Simulation summary

With PBEsol+SOC, we obtain for tetragonal PtV7 (I4/mmm) a DOS within ~0.2 eV of EF of 0.750 states/eV per atom.
With PET-OMAD-S (machine-learned potential), we obtain for tetragonal Au3Si (I4/mcm) a cell volume per atom of 16.5 A^3/atom.
With HSE06, we obtain for Ba2Al3InO8 (P3) (remark: doubtful: it includes the strain energy of another functional's geometry) an alloy formation enthalpy from the P6322 parent compounds BaAl2O4 and BaIn2O4 of 8.379 meV per atom.
With HSE06, we obtain for trigonal C5MoSi4 (P3m1) a theoretical energy band gap of 0.00 eV.
Calculations on monoclinic O16TaV3Zn6 (Cm) with PBEsol yield an E_form of -2.01 eV/atom.
With r²SCAN, we obtain for Zn2PtO4 (Cmmm) (remark: without LO-TO splitting) a highest optical phonon frequency at Γ of 589 cm-1.
In experiments on AgGaSe2 (I-42d), the highest zone-centre phonon is 252 cm⁻¹ (by infrared spectroscopy). Calculations on chalcopyrite silver selenogallate with LDA (remark: without LO-TO splitting) yield a highest optical phonon frequency at Γ of 246 cm-1.
With evGW@r2SCAN, we obtain for orthorhombic ordered MgS0.25Te0.75 (Pmm2) a theoretical energy band gap of 3.64 eV.
With HSEsol+SOC, we obtain for orthorhombic AgPd3Ta6 (Amm2) a theoretical energy band gap of 0.00 eV.
With HSE06+D3, we obtain for orthorhombic Br3F (Cmc2_1) a theoretical energy band gap of 3.02 eV.
With PBEsol, we obtain for rhombohedral As3Be3H3MgZn2 (R3) (remark: doubtful: the cell and its end members may not have kept one structure) an alloy formation enthalpy from the P3m1 parent compounds MgBeAsH and ZnBeAsH of 4.594 meV per atom.
With rev-vdW-DF2, we obtain for hexagonal GeNZr2 (P6_3/mmc) a cell volume per atom of 15.8 A^3/atom.
Calculations on K4IBrCl2F4 (Amm2) (-3% biaxial strain in the (001) plane) with PET-OMAD-S (machine-learned potential) yield a strain energy per atom of 4.361 meV per atom and a mean in-plane normal stress in the tension-positive convention of -0.859 GPa.
Calculations on BSeF (R3m) with rev-vdW-DF2 (remark: doubtful: two programs disagree under rev-vdW-DF2) yield an average lattice thermal conductivity at 300 K of 16.02 W/m-K, a κL (⊥ c, 300 K) of 23.23 W/m-K, a lattice contribution to the c-axis thermal conductivity at 300 K of 1.589 W/m-K and a lattice thermal conductivity (κxx + κyy + κzz)/3 at 300 K with one isotope per element of 16.44 W/m-K.
Calculations on trigonal ordered CrS1.5Se0.5 (P3m1) (under 2 GPa pressure) with HSE06+D3(BJ) yield a theoretical minimum direct energy gap of 0.893 eV.
With vdW-DF3-opt1, we obtain for GaAl2PAs2 (I-4m2) (+2% uniaxial strain along [001]) a cell volume per atom of 22.2 A^3/atom.